{"compound": "Ti4Si3Ge", "space_group": "Fmmm", "system": "+1.2% uniaxial strain along [001]", "method": "r²SCAN", "first-shell Ge bond distance (max.) [angstrom]": 2.879, "average strain perpendicular to the loading direction [%]": -0.335}
{"compound": "hexagonal Sr2Br3I", "space_group": "P-6m2", "system": "biaxially strained by +1.5% in the (10-10) plane", "method": "HSE06@PBE", "calculated minimum vertical band gap [eV]": 4.034}
{"compound": "CrGaS2Cl2", "system": "2D sheet, with the lattice vectors of CrGaS2Br2", "method": "PBEsol+U", "remark": "doubtful", "VBM depth below vacuum [eV]": 6.62}
{"compound": "trigonal PdCu2", "space_group": "P-3m1", "method": "PBE", "density of states N(E) averaged over approximately E_F ± 0.2 eV [states/eV per atom]": 0.411, "average Fermi velocity [10⁵ m/s]": 7.248}
{"compound": "tetragonal TaPdGe", "space_group": "P4/nmm", "method": "revPBE", "density of states N(E) averaged over approximately E_F ± 0.2 eV [states/eV per atom]": 0.655}
{"compound": "tetragonal K4OI2", "space_group": "I4/mmm", "system": "biaxially strained by +2% in the (100) plane, cell otherwise fixed", "method": "PBE", "E_strain [meV per atom]": 2.505, "average in-plane normal stress (+ tensile, − compressive) [GPa]": 0.572}
{"compound": "NaAlSi", "space_group": "P4/nmm", "method": "vdW-DF-cx", "mean atomic volume [A^3/atom]": 20.9, "experiment": "volume = 21.03 Å³/atom (diffraction)"}
{"compound": "vanadium diselenide", "system": "2D sheet", "method": "optB88-vdW", "calculated electronic band gap [eV]": 0.00}
{"compound": "wurtzite mercury telluride", "method": "PBE+D3", "Hill shear modulus [GPa]": 10.70, "E_VRH [GPa]": 29.41, "elastic stiffness c11 [GPa]": 53.67, "elastic stiffness c12 [GPa]": 35.52, "elastic stiffness c13 [GPa]": 26.72, "elastic stiffness c33 [GPa]": 66.26, "experiment": "HgTe (F-43m): shear modulus = 14.6 GPa (290 K, Hill average from single-crystal stiffnesses), Young's modulus = 39.4 GPa (290 K, Hill average from single-crystal stiffnesses)"}
{"compound": "trigonal W3MoS4Se4", "space_group": "P3m1", "method": "PBEsol", "calculated electronic band gap [eV]": 0.71}
{"compound": "hexagonal molybdenum phosphide", "space_group": "P6_3/mmc", "system": "biaxially strained by -1.5% in the (10-10) plane", "method": "PBEsol", "density of states N(E) averaged over approximately E_F ± 0.2 eV [states/eV per atom]": 0.424, "E_strain [meV per atom]": 9.850, "average in-plane normal stress (+ tensile, − compressive) [GPa]": -7.389}
{"compound": "trigonal Ga2NP", "space_group": "P3m1", "method": "PBE", "remark": "without LO-TO splitting", "maximum zone-center phonon frequency (no LO-TO splitting) [cm^-1]": 541}
{"compound": "monoclinic Mo4S5Se3", "space_group": "Cm", "method": "vdW-DF2", "electron effective mass [mₑ]": 0.84}
{"compound": "NbWVSi6", "space_group": "Fmm2", "method": "PBEsol", "heat of formation [eV atom⁻¹]": -0.51}
{"compound": "PdMoTe4", "space_group": "P2/m", "method": "r2SCAN+rVV10", "ρ [g/cm³]": 7.664, "average nearest-neighbor distance [angstrom]": 2.703, "lattice parameter a [angstrom]": 5.882, "b lattice parameter [angstrom]": 3.715, "unit-cell parameter c [angstrom]": 7.083, "lattice angle β of the conventional cell [°]": 93.73}
{"compound": "trigonal PtSnSe4", "space_group": "P-3m1", "method": "PBE+D3(BJ)", "mean atomic volume [A^3/atom]": 22.5}
{"compound": "monoclinic Ti2SiO6", "space_group": "C2", "system": "under uniaxial strain of -3% in the [001] direction, other dimensions fixed", "method": "PBE", "calculated minimum vertical band gap [eV]": 3.592}
{"compound": "rhombohedral Mg2TiGeO6", "space_group": "R3", "method": "rigid-ion Morse (force field)", "elastic stiffness c44 [GPa]": 59.88, "polycrystalline Poisson's ratio ν (Hill average)": 0.292, "polycrystalline P-wave velocity [km/s]": 8.190, "polycrystalline transverse sound velocity [km/s]": 4.437, "elastic-constant Debye temperature T_D [K]": 678.8}
{"compound": "cubic carbon", "space_group": "Fd-3m", "system": "biaxially strained by -3% in the (001) plane, cell otherwise fixed", "method": "PBE", "reciprocal of the direction-averaged inverse hole effective mass [mₑ]": 0.331, "E_strain [meV per atom]": 41.24, "average in-plane normal stress (+ tensile, − compressive) [GPa]": -39.88, "experiment": "unstrained C (diamond, Fd-3m): hole mass = 0.75 m_e (298 K)"}
{"compound": "orthorhombic MgY2NiAg", "space_group": "Cmmm", "system": "biaxially strained by +4.5% in the (100) plane, cell otherwise fixed", "method": "PBEsol", "E_strain [meV per atom]": 37.34, "average in-plane normal stress (+ tensile, − compressive) [GPa]": 5.607}
{"compound": "rhombohedral LiBiS3", "space_group": "R-3c", "method": "PBEsol", "heat of formation [eV atom⁻¹]": -0.18}
{"compound": "orthorhombic Ti2GeO6", "space_group": "C222", "system": "+1.2% [100] uniaxial strain", "method": "rigid-ion Morse (force field)", "mean atomic volume [A^3/atom]": 18.5}
{"compound": "alpha-tin", "system": "biaxially strained by -1% in the (001) plane", "method": "GFN1-xTB (tight binding)", "mean atomic volume [A^3/atom]": 34.2, "experiment": "unstrained Sn (Fd-3m): volume = 34.19 Å³/atom (diffraction)"}
{"compound": "PbGeCTe", "system": "2D sheet, +1% in-plane biaxial strain", "method": "PBE", "calculated electronic band gap [eV]": 0.00}
{"compound": "Ga2Al2N2AsP", "space_group": "P2", "method": "r²SCAN", "remark": "doubtful", "density of states N(E) averaged over approximately E_F ± 0.2 eV [states/eV per atom]": 0.057}
{"compound": "orthorhombic SrAg2", "space_group": "Imma", "method": "PBE", "mean atomic volume [A^3/atom]": 26.3, "experiment": "volume = 25.57 Å³/atom (diffraction)"}
{"compound": "orthorhombic Li3PAs2Cl2", "space_group": "Fmm2", "system": "at a pressure of 3 GPa", "method": "PET-MAD-S 1.6 (machine-learned potential)", "mean atomic volume [A^3/atom]": 18.3}
{"compound": "orthorhombic W3ReS8", "space_group": "Pmm2", "method": "PBE+D3(BJ)", "density of states N(E) averaged over approximately E_F ± 0.4 eV [states/eV per atom]": 0.223}
{"compound": "δ-tantalum nitride", "method": "PET-OMat-S (machine-learned potential)", "B_0 [GPa]": 297, "experiment": "TaN (phase not stated): bulk modulus = 288 GPa"}
{"compound": "tetragonal Ga2PAs", "space_group": "P-4m2", "system": "with the lattice vectors of In2PAs", "method": "GFN1-xTB (tight binding)", "Hill shear modulus [GPa]": 25.02, "E_VRH [GPa]": 57.66, "elastic stiffness c11 [GPa]": 63.12, "elastic stiffness c12 [GPa]": 7.42, "elastic stiffness c13 [GPa]": 12.76, "elastic stiffness c33 [GPa]": 56.63}
{"compound": "Pb4SnSe5", "space_group": "I4/mmm", "system": "+2% biaxial strain in the (001) plane", "method": "RPBE", "E_strain [meV per atom]": 8.120, "average in-plane normal stress (+ tensile, − compressive) [GPa]": 1.930}
{"compound": "orthorhombic In2SiO5", "space_group": "Pnma", "method": "PBE", "electron effective mass [mₑ]": 0.30}